PBEsol run on hafnium silicate (P6̄m2) (remark: without LO-TO splitting) finished: highest Γ-point phonon frequency = 1169 cm-1; vs measured: HfSiO4 (I41/amd): highest zone-centre phonon = 1018 cm⁻¹ (Raman spectroscopy)
PW91 run on NaScHf2O6 (I-42m) finished: theoretical direct band gap = 3.107 eV